DFT results

Task: estimate the r2SCAN+D3(BJ) result for tetragonal BiOBr.
Answer: average volume per atom 20.9 A^3/atom
In the lab, it shows a volume of 20.64 Å³/atom (diffraction).

Q: What does M06-2X give for SrAu₂GeS₂Se₂ in #18?
A: The theoretical bandgap is 4.18 eV.

Q: What does vdW-DF3-opt1 give for Hf₅TaNbC₃ in #156?
A: The DOS within ~0.2 eV of EF is 0.595 states/eV per atom.

Task: estimate the r2SCAN result for TiSn₃O₈ in #71 (+1% biaxial strain in the (001) plane).
Answer: direction-averaged hole mass mh (harmonic mean) 1.577 m0, elastic strain energy 3.675 meV/atom and ⟨σ∥⟩ (tension positive) 5.367 GPa

Task: estimate the PET-OMat-S (machine-learned potential) result for ScAuAl in #190 (+1.6% biaxial strain in the (10-10) plane, other dimensions held).
Answer: elastic strain energy 6.615 meV/atom and ⟨σ∥⟩ (tension positive) 3.370 GPa

Q: What does r2SCANh give for Mg2CdSn3O6 in Cm (+4.5% shear strain between [100] and [010])?
A: The theoretical bandgap is 2.54 eV.

Task: estimate the r2SCAN result for MgLaLuO4 in Aem2 (at 4 GPa).
Answer: CBM effective mass 1.20 m0

Q: What does PBEsol+U+D3(BJ) give for LaKF₄ in #123 (on the lattice of LaAgF4)?
A: The theoretical Eg (direct) is 6.912 eV.

Q: What does r2SCAN give for C₂Cl₃N in #36 (at 3 GPa)?
A: The CBM effective mass is 1.22 m0.

Task: estimate the HSE06 result for MnCoP in #189.
Answer: theoretical bandgap 0.00 eV

Q: What does PBEsol give for KCuZnO₂ in #12?
A: The formation energy is -1.01 eV/atom.

Q: What does r2SCAN+D3(BJ) give for Be2F3I in Cm (+1.5% uniaxial strain along [010])?
A: The elastic strain energy is 1.259 meV/atom and the uniaxial normal stress (compression negative) is 1.638 GPa.

Q: What does r2SCAN give for CaAgTeF in #129 (-1% uniaxial strain along [001])?
A: The theoretical bandgap is 1.85 eV.

Task: estimate the HSE06 result for Sr2TaO4 in I4/mmm (+3% uniaxial strain along [100]).
Answer: DOS within ~0.2 eV of EF 0.245 states/eV per atom

Q: What does r2SCAN give for In4SiS4 in Cc (+2% uniaxial strain along [010])?
A: The direction-averaged hole mass mh (harmonic mean) is 0.279 m0.

Task: estimate the PET-OMat-S (machine-learned potential) result for Gd2InO2 in I4/mmm.
Answer: average volume per atom 21.7 A^3/atom

Task: estimate the PBEsol result for InCdBi in Pnma.
Answer: average volume per atom 26.5 A^3/atom

Task: estimate the rev-vdW-DF2 result for Pt2PdSe6 in P-31m (+1.5% shear strain between [11-20] and [1-100]).
Answer: DOS within ~0.2 eV of EF 0.272 states/eV per atom, elastic strain energy 0.749 meV/atom and τ 0.771 GPa

Q: What does EAM (force field) give for Pt₄CoCu₅ in #12 (remark: without LO-TO splitting)?
A: The highest phonon wavenumber at q = 0 (without LO–TO splitting) is 254 cm^-1.

Q: What does LDA give for Au2HfSSe2 in C2/m?
A: The theoretical bandgap is 0.37 eV.

Task: estimate the GW (G0W0@HSE06) result for ordered PbHf₀.₅Zr₀.₅O₃ in #225.
Answer: theoretical bandgap 3.11 eV

Q: What does SOGGA give for ordered Ge₀.₅Sn₀.₅S₀.₂₅Te₀.₆₂₅Se₀.₁₂₅ in #10 (-1.5% biaxial strain in the (001) plane)?
A: The average volume per atom is 24.9 A^3/atom.

Task: estimate the HSE06+D3(BJ) result for KH2I in P21/m.
Answer: theoretical bandgap 5.46 eV

Q: What does Stillinger-Weber (force field) give for ordered Hg₀.₇₅Zn₀.₂₅Se in #38 (+0.5% biaxial strain in the (100) plane)?
A: The average volume per atom is 26.9 A^3/atom.